hybrid DFT (HSE06) run on triclinic CuWO4 finished: maximum phonon frequency ω_max at Γ (HSE06, no NAC) = 938 1/cm, HSE06 integrated intensity of the strongest infrared band = 1232 km/mol per formula unit, HSE06 total integrated infrared absorption intensity per unit volume = 87.54 km/mol per Å³, HSE06 intensity of the strongest IR band as a share of the total IR intensity = 21 % [experiment: highest zone-centre phonon = 905.9 cm⁻¹ (single crystal, Raman scattering)]
hybrid DFT (HSE06) run on ilmenite-type ZnTiO3 in R-3 finished: maximum phonon frequency ω_max at Γ (HSE06, no NAC) = 719 1/cm, HSE06 integrated intensity of the strongest infrared band = 1836 km/mol per formula unit, HSE06 total integrated infrared absorption intensity per unit volume = 116.01 km/mol per Å³, HSE06 intensity of the strongest IR band as a share of the total IR intensity = 31 %, position of the strongest IR peak (HSE06) = 287 1/cm
hybrid DFT (HSE06) run on rhombohedral Mg4HgS5 in R3m finished: maximum phonon frequency ω_max at Γ (HSE06, no NAC) = 406 1/cm, HSE06 integrated intensity of the strongest infrared band = 1227 km/mol per formula unit, HSE06 total integrated infrared absorption intensity per unit volume = 16.37 km/mol per Å³, HSE06 intensity of the strongest IR band as a share of the total IR intensity = 32 %, position of the strongest IR peak (HSE06) = 325 1/cm
hybrid DFT (HSE06) run on cubic SrPo in Fm-3m finished: maximum phonon frequency ω_max at Γ (HSE06, no NAC) = 102 1/cm, HSE06 integrated intensity of the strongest infrared band = 268 km/mol per formula unit, HSE06 total integrated infrared absorption intensity per unit volume = 3.34 km/mol per Å³, HSE06 intensity of the strongest IR band as a share of the total IR intensity = 100 %, position of the strongest IR peak (HSE06) = 102 1/cm
hybrid DFT (HSE06) run on cubic Ca6ZrO8 in Fm-3m finished: maximum phonon frequency ω_max at Γ (HSE06, no NAC) = 619 1/cm, HSE06 integrated intensity of the strongest infrared band = 5703 km/mol per formula unit, HSE06 total integrated infrared absorption intensity per unit volume = 49.35 km/mol per Å³, HSE06 intensity of the strongest IR band as a share of the total IR intensity = 53 %, position of the strongest IR peak (HSE06) = 281 1/cm
HSE06+D3 run on P4S3 in Pnma finished: maximum phonon frequency ω_max at Γ (HSE06, no NAC) = 519 1/cm, dS/dΩ of the strongest Raman line with ω > 50 cm⁻¹ (HSE06) = 1846.0 10⁻⁹ per cm and steradian, HSE06 area fraction of the strongest peak in the Raman spectrum = 26 %, total Raman scattering efficiency above 50 cm⁻¹ (HSE06, LO modes excluded) = 7142.7 10⁻⁹ per cm and steradian, dominant Raman peak frequency from the HSE06 hybrid functional = 462 1/cm
hybrid DFT (HSE06) run on Mg2MnF6 in P-31m finished: maximum phonon frequency ω_max at Γ (HSE06, no NAC) = 466 1/cm, HSE06 integrated intensity of the strongest infrared band = 1174 km/mol per formula unit, HSE06 total integrated infrared absorption intensity per unit volume = 22.89 km/mol per Å³, HSE06 intensity of the strongest IR band as a share of the total IR intensity = 49 %, position of the strongest IR peak (HSE06) = 408 1/cm
hybrid DFT (HSE06) run on monoclinic Ag2Al2SeS3 in C2 finished: maximum phonon frequency ω_max at Γ (HSE06, no NAC) = 437 1/cm, Raman scattering efficiency of the strongest peak in the 150–450 cm⁻¹ range (HSE06) = 368.2 10⁻⁹ per cm and steradian, total Raman scattering efficiency in the 150–450 cm⁻¹ range (HSE06, LO modes excluded) = 620.8 10⁻⁹ per cm and steradian, area of the most intense Raman band in the 150–450 cm⁻¹ range as a percentage of the full-spectrum area (HSE06) = 43 %, Raman shift of the strongest line from 150 to 450 cm⁻¹ calculated with HSE06 = 270 1/cm
hybrid DFT (HSE06) run on NaLuS2 in R-3m finished: maximum phonon frequency ω_max at Γ (HSE06, no NAC) = 287 1/cm, dS/dΩ of the strongest Raman line with ω > 50 cm⁻¹ (HSE06) = 132.1 10⁻⁹ per cm and steradian, total Raman scattering efficiency above 50 cm⁻¹ (HSE06, LO modes excluded) = 197.5 10⁻⁹ per cm and steradian, HSE06 area fraction of the strongest peak in the Raman spectrum = 67 %, dominant Raman peak frequency from the HSE06 hybrid functional = 219 1/cm
hybrid DFT (HSE06) run on monoclinic Ni2Te3O8 in C2/c finished: maximum phonon frequency ω_max at Γ (HSE06, no NAC) = 776 1/cm
hybrid DFT (HSE06) run on cubic InGa7As8 in F-43m finished: maximum phonon frequency ω_max at Γ (HSE06, no NAC) = 261 1/cm, HSE06 integrated intensity of the strongest infrared band = 3002 km/mol per formula unit, HSE06 total integrated infrared absorption intensity per unit volume = 8.44 km/mol per Å³, HSE06 intensity of the strongest IR band as a share of the total IR intensity = 94 %, position of the strongest IR peak (HSE06) = 261 1/cm
hybrid DFT (HSE06) run on tetragonal CuCdF4 in I4/mcm finished: maximum phonon frequency ω_max at Γ (HSE06, no NAC) = 499 1/cm, HSE06 integrated intensity of the strongest infrared band = 318 km/mol per formula unit, HSE06 total integrated infrared absorption intensity per unit volume = 16.55 km/mol per Å³, HSE06 intensity of the strongest IR band as a share of the total IR intensity = 26 %, position of the strongest IR peak (HSE06) = 444 1/cm
hybrid DFT (HSE06) run on monoclinic Ag2In2Te3Se in C2 finished: maximum phonon frequency ω_max at Γ (HSE06, no NAC) = 195 1/cm, HSE06 integrated intensity of the strongest infrared band = 217 km/mol per formula unit, HSE06 total integrated infrared absorption intensity per unit volume = 3.78 km/mol per Å³, HSE06 intensity of the strongest IR band as a share of the total IR intensity = 22 %, position of the strongest IR peak (HSE06) = 195 1/cm
hybrid DFT (HSE06) run on monoclinic Na2Al2Te3S in C2 finished: maximum phonon frequency ω_max at Γ (HSE06, no NAC) = 417 1/cm, HSE06 integrated intensity of the strongest infrared band = 720 km/mol per formula unit, HSE06 total integrated infrared absorption intensity per unit volume = 10.34 km/mol per Å³, HSE06 intensity of the strongest IR band as a share of the total IR intensity = 28 %, position of the strongest IR peak (HSE06) = 417 1/cm
hybrid DFT (HSE06) run on tetragonal Ag2CdSnTe4 in I-4 finished: maximum phonon frequency ω_max at Γ (HSE06, no NAC) = 182 1/cm, HSE06 integrated intensity of the strongest infrared band = 213 km/mol per formula unit, HSE06 total integrated infrared absorption intensity per unit volume = 2.71 km/mol per Å³, HSE06 intensity of the strongest IR band as a share of the total IR intensity = 29 %, position of the strongest IR peak (HSE06) = 181 1/cm
HSE06+D3 run on rhombohedral CsSeH in R3m finished: maximum phonon frequency ω_max at Γ (HSE06, no NAC) = 2388 1/cm, dS/dΩ of the strongest Raman line with ω > 50 cm⁻¹ (HSE06) = 205.6 10⁻⁹ per cm and steradian, HSE06 area fraction of the strongest peak in the Raman spectrum = 83 %, total Raman scattering efficiency above 50 cm⁻¹ (HSE06, LO modes excluded) = 248.4 10⁻⁹ per cm and steradian, dominant Raman peak frequency from the HSE06 hybrid functional = 2388 1/cm
hybrid DFT (HSE06) run on orthorhombic RbSr2BiO5 in Immm finished: maximum phonon frequency ω_max at Γ (HSE06, no NAC) = 612 1/cm, HSE06 integrated intensity of the strongest infrared band = 1248 km/mol per formula unit, HSE06 total integrated infrared absorption intensity per unit volume = 36.77 km/mol per Å³, HSE06 intensity of the strongest IR band as a share of the total IR intensity = 22 %, position of the strongest IR peak (HSE06) = 219 1/cm
hybrid DFT (HSE06) run on tetragonal Zr3TiO8 in I-42m finished: maximum phonon frequency ω_max at Γ (HSE06, no NAC) = 764 1/cm, HSE06 integrated intensity of the strongest infrared band = 5482 km/mol per formula unit, HSE06 total integrated infrared absorption intensity per unit volume = 121.18 km/mol per Å³, HSE06 intensity of the strongest IR band as a share of the total IR intensity = 34 %, position of the strongest IR peak (HSE06) = 525 1/cm
hybrid DFT (HSE06) run on CaCu2O4 in I41/amd finished: maximum phonon frequency ω_max at Γ (HSE06, no NAC) = 711 1/cm
hybrid DFT (HSE06) run on monoclinic BaAgBiSe3 in P21/m finished: maximum phonon frequency ω_max at Γ (HSE06, no NAC) = 160 1/cm, dS/dΩ of the strongest Raman line with ω > 50 cm⁻¹ (HSE06) = 1879.4 10⁻⁹ per cm and steradian, total Raman scattering efficiency above 50 cm⁻¹ (HSE06, LO modes excluded) = 6168.5 10⁻⁹ per cm and steradian, HSE06 area fraction of the strongest peak in the Raman spectrum = 30 %, dominant Raman peak frequency from the HSE06 hybrid functional = 160 1/cm
HSE06+D3 run on monoclinic CuVO(SeO3)2 in P21/c finished: maximum phonon frequency ω_max at Γ (HSE06, no NAC) = 1032 1/cm, HSE06 intensity of the strongest IR band as a share of the total IR intensity = 20 %, HSE06 integrated intensity of the strongest infrared band = 1469 km/mol per formula unit, HSE06 total integrated infrared absorption intensity per unit volume = 50.89 km/mol per Å³, position of the strongest IR peak (HSE06) = 679 1/cm
hybrid DFT (HSE06) run on tetragonal CoNb2O6 in P42/mnm finished: maximum phonon frequency ω_max at Γ (HSE06, no NAC) = 881 1/cm
HSE06+D3 run on rock-salt CdS finished: maximum phonon frequency ω_max at Γ (HSE06, no NAC) = 155 1/cm, HSE06 intensity of the strongest IR band as a share of the total IR intensity = 100 %, HSE06 integrated intensity of the strongest infrared band = 975 km/mol per formula unit, HSE06 total integrated infrared absorption intensity per unit volume = 25.10 km/mol per Å³, position of the strongest IR peak (HSE06) = 155 1/cm [experiment: CdS (F-43m): highest zone-centre phonon = 246 cm⁻¹ (film, 4.1 nm, 100 K, in situ resonant Raman)]
HSE06+D3 run on 3R-ZrCl2 in R3m finished: maximum phonon frequency ω_max at Γ (HSE06, no NAC) = 360 1/cm, dS/dΩ of the strongest Raman line with ω > 50 cm⁻¹ (HSE06) = 3621.1 10⁻⁹ per cm and steradian, HSE06 area fraction of the strongest peak in the Raman spectrum = 70 %, total Raman scattering efficiency above 50 cm⁻¹ (HSE06, LO modes excluded) = 5203.3 10⁻⁹ per cm and steradian, dominant Raman peak frequency from the HSE06 hybrid functional = 272 1/cm